Task: estimate the PBEsol result for galena (PbS) in Fm-3m.
Answer: average volume per atom 25.7 Å3/atom
When it is measured, the volume is 26.06 Å³/atom (250 K, diffraction).